First-principles data

According to PBE, Pb₂AlNbO₆ [P4/mmm] (+3% uniaxial strain along [110]) has a mean transverse strain of -0.779 %. At the HSE06 level, Cs₂AgCrCl₆ [P3̄m1] (-1% uniaxial strain along [11-20]) shows a calculated band gap of 3.08 eV. At the MACE-MPA-0 (machine-learned potential) level, rock-salt InN [Fm-3m] shows a shear modulus (Hill average) of 94.10 GPa, a Young's modulus (Hill average) of 238.5 GPa, an elastic constant C11 of 275.3 GPa, an elastic constant C12 of 118.7 GPa and an elastic constant C44 of 106.4 GPa. According to LDA, Zr₄As₅P₃ [Pm] (+0.75% shear strain between [010] and [100]) has a mean distance to the nearest neighbour of 2.637 Å, a shortest distance from As to its first shell of neighbours of 2.467 Å and a longest distance from As to its first shell of neighbours of 2.968 Å. At the r2SCAN level, silicon(IV) oxide [Imma] (+1.6% biaxial strain in the (100) plane, other dimensions held) (remark: doubtful) shows a hole mass (harmonic mean over directions) of 1.992 m_e. According to PBE+D3, LiAgB₂C₂ [P3̄m1] has a density of states within about 0.2 eV of the Fermi level of 0.085 states/eV per atom. Experimentally, unstrained ZnS (P63mc) has a hole mass of 0.49 m_e (in the basal plane, top). At the PBEsol level, wurtzite zinc monosulfide (+3% uniaxial strain along [1-100]) shows a hole mass (harmonic mean over directions) of 0.442 m_e, an energy relative to the unstrained cell of 4.949 meV/atom and a uniaxial stress, positive in tension of 2.826 GPa. Experiment gives MnPt3 (Cu3Au type, Pm-3m) a saturation moment per atom of 1.01 μB (0 K, ordered state). At the r2SCAN level, Cu3Au-type MnPt₃ (spins ferromagnetic) shows a net magnetic moment of 1.19 μB/atom. At the GFN1-xTB (tight binding) level, GeSi₂N₄ [Cc] (-2.25% biaxial strain in the (001) plane, other dimensions held) shows an energy relative to the unstrained cell of 15.85 meV/atom and a mean in-plane stress, positive in tension of -10.90 GPa. Experiment gives In (I4/mmm) a volume of 25.49 Å³/atom (diffraction). According to r2SCAN+rVV10, indium metal [Cmce] has a volume of 28.4 Å³/atom. At the MACE-MPA-0 (machine-learned potential) level, IrNi₃Ge₂Si₂ [Pm] shows a bulk modulus of 153 GPa. According to PW91, Sn₄Ge₃ [C2/m] has a calculated band gap of 0.00 eV. According to PBE+D3(BJ), CaSn2ZnO4 [I4mm] has a volume of 17.6 Å³/atom. At the PBE level, RuNbO4 [Cmmm] (+2.25% shear strain between [100] and [010]) shows a mean distance to the nearest neighbour of 2.014 Å, a shortest distance from O to its first shell of neighbours of 2.006 Å and a longest distance from O to its first shell of neighbours of 2.047 Å. According to PBE, LaYAlGaO₆ [R3] (+1.5% biaxial strain in the (0001) plane) has a volume of 11.6 Å³/atom. Experiment gives Si (Fd-3m) at ambient pressure a volume of 20.02 Å³/atom (300 K, diffraction). According to SCC-DFTB (tight binding), elemental silicon [I4̄3m] (at 2 GPa) has a volume of 21.9 Å³/atom. At the PW91 level, IrCo₃GeSi₃ [R3] (at 5 GPa) shows a volume of 11.8 Å³/atom. At the PBE level, GaAlAs₂ [P3m1] (-2.4% biaxial strain in the (0001) plane) shows an energy relative to the unstrained cell of 13.82 meV/atom and a mean in-plane stress, positive in tension of -4.000 GPa. At the LDA level, VSnS₄ [P3m1] (-1.5% biaxial strain in the (0001) plane) shows a net magnetic moment of 0.17 μB/atom. At the PBE level, H4NF [P63mc] (remark: doubtful) shows a hole mass (harmonic mean over directions) of 7.522 m_e. In experiments on unstrained MgTe (β, wurtzite, P63mc), the band gap is 3.49 eV (direct). At the GW (G0W0 from PBEsol) level, wurtzite magnesium telluride (+1.5% biaxial strain in the (10-10) plane) shows a calculated smallest direct gap of 3.349 eV. According to PBEsol, Ti2GaAl [Pmmm] (+2% biaxial strain in the (001) plane) has a density of states within about 0.2 eV of the Fermi level of 0.846 states/eV per atom, an energy relative to the unstrained cell of 8.654 meV/atom and a mean in-plane stress, positive in tension of 4.382 GPa. According to PBE, VMoSe5 [I4mm] has a density of 3.555 g/cm³, a mean distance to the nearest neighbour of 2.344 Å, a lattice constant a of 6.585 Å, a lattice constant c of 11.67 Å and a mean distance from the Se site to its 2 nearest neighbours of 2.387 Å. According to MACE-MPA-0 (machine-learned potential), NbSi₃C₄ [P4̄m2] has an elastic constant C44 of 56.59 GPa, a Poisson's ratio (Hill average) of 0.323, a longitudinal speed of sound in a polycrystal of 8.197 km/s, a transverse speed of sound in a polycrystal of 4.196 km/s and an elastic Debye temperature of 622.0 K.